DFT results

compound	space group	case	theory	remark	result	measured
HfSiO4	F-43m, No. 216	(001) plane strained biaxially by -2.25%, remaining dimensions unchanged	HSE06@PBE	-	computed VBM–CBM gap 6.4 eV	unstrained HfSiO4 (amorphous): band gap = 6.0 eV
AuSn	Pm-3m, No. 221	-	r²SCAN	-	E_f 0.1 eV atom⁻¹	AuSn (P63/mmc): formation enthalpy = -30.51 kJ/mol (273 K, liquid-metal solution calorimetry)
cristobalite-type BPO4	-	-1% [110] uniaxial strain	RPBE	doubtful	hole eff. mass (directional harmonic avg.) 3.786 m_e	-
CdSnO3	R32	+1% biaxial strain in the (11-20) plane	PBE	-	electron effective mass 0.13 m_e	-
PbSnI4	R-3m	+0.5% biaxial strain in the (0001) plane	rev-vdW-DF2	-	lattice parameter a 4.549 Å; lattice constant c 42.06 Å; D_calc 5.509 g/cm3; average nearest-neighbor distance 3.230 Å; min. Sn–1NN distance 3.212 Å; distance from tin to the furthest atom in its first coordination sphere 3.212 Å	-
Cs4Au6S5	P31m	+4.5% biaxial strain in the (0001) plane, other dimensions held	PBEsol	-	average nearest-neighbor distance 2.659 Å; min. Cs–1NN distance 3.567 Å; distance from cesium to the furthest atom in its first coordination sphere 4.766 Å	-
Na2TaNbO6	P4/m	+3% biaxial strain in the (001) plane	PBE	doubtful	electron effective mass 0.42 m_e	-
Si3N4	Fd-3m, No. 227	constrained to the Ge3N4 lattice	LDA	-	computed direct band gap 2.665 eV	unstrained Si3N4 (γ, spinel, Fd-3m): band gap = 5.05 eV
layered hexagonal AlN	-	initial space group P63/mmc	PBEsol	-	bulk modulus B 208 GPa	AlN (wurtzite, P63mc): bulk modulus = 202 GPa
Cu2GaAlTe4	I-4, No. 82	-	PBE	-	volume per atom 28 Å3/atom	-
Ta2S5	Pmm2	-	PBEsol	-	D_calc 5.621 g/cm3; average nearest-neighbor distance 2.336 Å; lattice parameter a 4.654 Å; unit cell dimension b 8.843 Å; lattice constant c 7.497 Å; average distance from the S site to its first coordination shell 2.403 Å	-
Mo6NiS8	R-3, No. 148	pressure: 8 GPa	PBEsol	-	volume strain εV -7.108 %	-